Computed values

- Zr3CuAl3Si2 in P-62m: HSE06 (remark: doubtful: it includes the strain energy of another functional's geometry) formation energy per atom -0.69 eV/atom
- CsHg in P-1, Al substituting for Hg (7-fold site), 1 in 16: r²SCAN ΔE_sub 1.04 eV
- Ir2RhGa4 in I4/mmm, substitutional Co impurity at the Rh site (Co_Rh), 1 in every 4 substituted: HSE06 (remark: doubtful: it includes the strain energy of another functional's geometry) ΔE_sub 1.86 eV
- Y4N3 in Pm-3m: PBEsol density of states within about 0.4 eV of the Fermi energy 0.339 states/eV per atom
- ZrTiSe2Te2, P substituting for Te (site 4 of 4) in a sheet, 1 in 12: PBEsol ΔE_sub 0.84 eV
- HfSn2S3Se3 in R3: r2SCAN+D3(BJ)-ATM average volume per atom 25.0 A^3/atom
- YPd9In2 in P4/mmm: r²SCAN density of states within about 0.4 eV of the Fermi energy 0.651 states/eV per atom
- InGa2Al3As6 in R3, substitutional Si impurity at the As site (Si_As) (site 2 of 4), 1 in every 24 substituted: LDA ΔE_sub 1.88 eV
- Sr4ZnIn, (110) thin film, t ≈ 8 Å, outermost In atoms replaced with Cd: rMS-RPBEl workfunction 2.56 eV
- Pt2Al3 in P-3m1, Ti substituting for Pt, 1 in 18: optB88-vdW (remark: doubtful: it includes the strain energy of another functional's geometry) ΔE_sub 3.61 eV
- LaY2Lu3N6 in C2/m: PET-MAD-S 1.6 (machine-learned potential) arithmetic mean of the Voigt and Reuss shear moduli 121.5 GPa, Hill-averaged Young's modulus 286.4 GPa, maximum zone-centre phonon frequency ω_max of the modelled cell 572.9 1/cm, νH 0.179, polycrystalline longitudinal sound velocity 5.932 km/s, S-wave velocity of the polycrystalline material 3.710 km/s
- Ta2PtAl3 in P63/mmc: r²SCAN reflectance at 589 nm 49.20 %, index of refraction n for 589 nm light 3.304, extinction coefficient k at 589 nm 2.737, index of refraction n for 193 nm light 2.137, extinction coefficient k at 193 nm 2.268
- BaPt4In6 in I-42m, (001) surface, 10.0 Å film: optB88-vdW workfunction 3.91 eV
- Ti3Bi(100) in I4/mcm, 10.7 Å thick film: PBEsol E_surf 1.27 J m-2
- pyrochlore gadolinium zirconate, substitutional F impurity at the O site (F_O) (next to 2 Zr), 1 in every 28 substituted: HISS calculated widest band gap in the vicinity of the Fermi level 3.425 eV, calculated HOMO-LUMO gap 1.669 eV, total magnetic moment per cell 55 Bohr magnetons, maximum local spin moment 6.930 Bohr magnetons
- LaFe2Si in R3m: PET-OMat-S (machine-learned potential) average volume per atom 18.2 A^3/atom
- MgCu2SiSSe3 in Cm, (010) surface, 11.9 Å film: HSE06 calculated bandgap energy 2.62 eV
- Y3GaSe2 in Immm: MACE-MPA-0 (machine-learned potential) K0 68 GPa
- Ta2Fe3Co(10-10) in P6_3/mmc, 12.2 Å thick film: HSE06 workfunction 4.21 eV
- Sr3IrN3(0001) in P6_3/m, 5.2 Å thick film: HSE06 calculated bandgap energy 0.00 eV
- Ti4SnTe8 in F-43m: r²SCAN (remark: doubtful) average volume per atom 29.3 A^3/atom
- CuIn2Sn2(110) in C2/c, 11.2 Å thick film: r²SCAN workfunction 4.19 eV
- CsBeBr3 in C2/m: r²SCAN lattice parameter along the a axis 11.89 Å, unit-cell edge length b 9.556 Å, lattice constant c 5.936 Å
- PdTeI2 in P21/m, sheet, 2 layers: TM (remark: doubtful: the gap is so narrow that the bands may be crossed or inverted) calculated smallest direct gap 0.560 eV
- Ti2IrNiCu2Al2 in P-4m2, substitutional Cd impurity at the Cu site (Cd_Cu) (site 1 of 2), 1 in every 8 substituted: r²SCAN density of states within about 0.4 eV of the Fermi energy 0.518 states/eV per atom
- lanthanum vanadate (LaVO4) in P2_1/c, substitutional As impurity at the O site (As_O) (site 1 of 4), 1 in every 16 substituted: HSE06 calculated widest band gap in the vicinity of the Fermi level 1.644 eV, calculated HOMO-LUMO gap 1.644 eV, total magnetic moment per cell 1 Bohr magnetons, maximum local spin moment 0.376 Bohr magnetons [experiment: undoped LaVO4 (monoclinic monazite, P21/c): band gap 3.5 eV (powder)]
- Fe6CoGe in C2/m: HSE06 magnetization M 2.38 Bohr magnetons per atom
- Ga3AlP3As in Pmm2, substitutional O impurity at the P site (O_P) (site 3 of 6), 1 in every 12 substituted: MACE-MPA-0 (machine-learned potential) ΔE_sub -0.93 eV
- Sr3MnN3 in Cmcm, substitutional Pt impurity at the Mn site (Pt_Mn), 1 in every 4 substituted: HSE06 (remark: doubtful: the result may owe much to the strain of another method's geometry) calculated widest band gap in the vicinity of the Fermi level 0.339 eV, calculated HOMO-LUMO gap 0.339 eV
- RhCu in P4/nmm, neutral Cu-on-Rh antisite (Cu_Rh), calculated in a cell of 32 atoms: HSE06 density of states within about 0.4 eV of the Fermi energy 0.573 states/eV per atom
- InGaSe2 in Pmma: PET-MAD-S 1.6+D3(BJ) (machine-learned potential) lowest zone-centre optic mode frequency (negative when imaginary) 15.41 1/cm
- In4Sn4Bi3Sb in P-43m: r²SCAN average volume per atom 33.3 A^3/atom